DFT results

Task: estimate the WC result for orthorhombic hafnium tungsten nitride Hf<sub>3</sub>W<sub>5</sub>N<sub>8</sub> (space group Pmm2).
Answer: density of states within about 0.4 eV of the Fermi energy 0.259 states/eV per atom

Q: What does GGA-PBE give for BaSrMn2O5 (space group Pmc21) (spins ferromagnetic)?
A: The maximum site-projected spin moment is 3.546 μB.

Task: estimate the MACE-MPA-0 (machine-learned potential) result for rocksalt scandium monoarsenide (remark: without LO-TO splitting).
Answer: top zone-centre optical mode 221 cm^-1

Task: estimate the GGA-PBE result for orthorhombic ruthenium vanadium oxide RuVO<sub>4</sub> (space group Cmmm) (at a pressure of 5 GPa).
Answer: average volume per atom 10 Å³ per atom

Q: What does PBE+D2 give for tetragonal zinc tin oxide ZnSnO<sub>2</sub> (space group P4mm)?
A: The computed electronic band gap is 1.5 eV.

Q: What does GGA-PBE give for hexagonal barium manganese sulfide BaMnS<sub>3</sub> (space group P6<sub>3</sub>/mmc) (ferromagnetic) (remark: doubtful)?
A: The density of states within about 0.2 eV of the Fermi energy is 0.160 states/eV per atom and the degree of spin polarisation around E<sub>F</sub> is -35.07 %.

Q: What does GGA-PBEsol give for rhombohedral cobalt nickel germanide Co<sub>3</sub>NiGe<sub>4</sub> (space group R3) (ε<sub>biax</sub> = -1.6% in the (0001) plane)?
A: The energy relative to the unstrained structure is 6.348 meV atom⁻¹ and the average in-plane normal stress (+ tensile, − compressive) is -5.331 GPa.

Q: What does MACE-MPA-0 (machine-learned potential) give for orthorhombic tantalum molybdenum oxide TaMoO<sub>4</sub> (space group Cmmm) (remark: without LO-TO splitting)?
A: The top zone-centre optical mode is 777 cm^-1.

Task: estimate the r2SCAN+D3(BJ) result for Zn3In2S6 (space group P3m1) (+0.75% uniaxial strain along [1-100]).
Answer: energy relative to the unstrained structure 0.293 meV atom⁻¹ and σ (uniaxial, tension positive) 0.627 GPa

Q: What does GGA-PBEsol give for tetragonal AsGa<sub>2</sub>InP<sub>2</sub> (space group I-4m2)?
A: The elastic stiffness c33 is 112.2 GPa, the elastic stiffness c44 is 53.55 GPa and the harmonic average of the effective mass of holes over crystal directions is 0.124 m_0.

As measured, VN (Fm-3m) has a shear modulus of 159 GPa (isotropic average) and a Young's modulus of 357 GPa (NaCl type). As measured, VN (Fm-3m) has a C11 of 533 GPa (film, line-focus acoustic microscopy). As measured, VN (cubic, Fm-3m) has a C12 of 121 GPa (epitaxial single-crystal film on MgO(001), 1.2 um thick, SAW velocity directional variation).
Task: estimate the LDA result for rock-salt VN (space group Fm-3m).
Answer: density of states within about 0.2 eV of the Fermi energy 0.788 states/eV per atom, average Fermi velocity 4.538 10⁵ m/s, Hill-averaged shear modulus G<sub>H</sub> 180.5 GPa, E<sub>VRH</sub> 462.9 GPa, elastic stiffness c11 726.7 GPa and elastic stiffness c12 168.3 GPa

When Sb2Se2Te (R3m) is measured, the volume is 28.79 Å³/atom (diffraction).
Q: What does LDA give for rhombohedral Sb<sub>2</sub>Se<sub>2</sub>Te (space group R3m)?
A: The average volume per atom is 28 Å³ per atom.

Experimentally, Au2Bi (Fd-3m) at ambient pressure has a volume of 20.87 Å³/atom (diffraction).
Task: estimate the r²SCAN result for hexagonal Au<sub>2</sub>Bi intermetallic (space group P6<sub>3</sub>/mmc) (at a pressure of 1 GPa).
Answer: average volume per atom 22 Å³ per atom

Q: What does PET-OMat-S (machine-learned potential) give for tetragonal Fe<sub>6</sub>PtNi<sub>5</sub> intermetallic (space group P4/mmm)?
A: The ΔE<sub>f</sub> is -0.1 eV atom⁻¹.

Task: estimate the r²SCAN result for tetragonal strontium iron niobate (space group P4/mmm) (remark: doubtful: it includes the strain energy of another functional's geometry).
Answer: ΔE<sub>f</sub> -2.9 eV atom⁻¹

Q: What does GGA-PBEsol give for monoclinic hafnium niobium titanium oxide HfNb<sub>2</sub>TiO<sub>8</sub> (space group Pm) (at a pressure of 4 GPa)?
A: The computed electronic band gap is 0.0 eV.

Task: estimate the PBE+D3(BJ) result for orthorhombic CdCl<sub>2</sub>O<sub>2</sub>Ti (space group Pmm2) (remark: doubtful).
Answer: harmonic average of the effective mass of holes over crystal directions 1.306 m_0

Task: estimate the r2SCAN+rVV10 result for a sheet of W3S5Te.
Answer: harmonic average of the effective mass of holes over crystal directions 0.456 m_0

Q: What does PET-OMAD-S (machine-learned potential) give for hexagonal tantalum vanadium nitride Ta<sub>2</sub>VN<sub>3</sub> (space group P-6) (uniaxially strained by +0.8% along [1-100])?
A: The energy relative to the unstrained structure is 0.911 meV atom⁻¹ and the σ (uniaxial, tension positive) is 3.215 GPa.

Task: estimate the rigid-ion Morse (force field) result for Mg2SnSiO6 (space group R3) (+3% uniaxial strain along [0001], other dimensions held).
Answer: energy relative to the unstrained structure 6.942 meV atom⁻¹ and σ (uniaxial, tension positive) 6.946 GPa

Task: estimate the PBEsol+D3(BJ)-ATM result for fluorite thorium(IV) oxide (ε<sub>biax</sub> = -2% in the (001) plane) (remark: doubtful).
Answer: harmonic average of the effective mass of holes over crystal directions 1.147 m_0

Task: estimate the GGA-PBE result for monoclinic indium gallium phosphide InGaP<sub>2</sub> (space group Cm) (uniaxially strained by +1.5% along [100]).
Answer: harmonic average of the effective mass of holes over crystal directions 0.174 m_0, energy relative to the unstrained structure 1.590 meV atom⁻¹ and σ (uniaxial, tension positive) 1.472 GPa

In experiments on unstrained SrF2 (fluorite, Fm-3m), the static permittivity is 6.5 (298 K).
Task: estimate the r²SCAN result for cubic SrF2 (space group Fm-3m) (+1% biaxial strain in the (110) plane, other dimensions held).
Answer: static dielectric constant κ 7

Q: What does WC give for orthorhombic Ti<sub>3</sub>Al<sub>5</sub> intermetallic (space group Pmmm) (ε<sub>biax</sub> = +3% in the (001) plane)?
A: The density of states within about 0.2 eV of the Fermi energy is 0.612 states/eV per atom.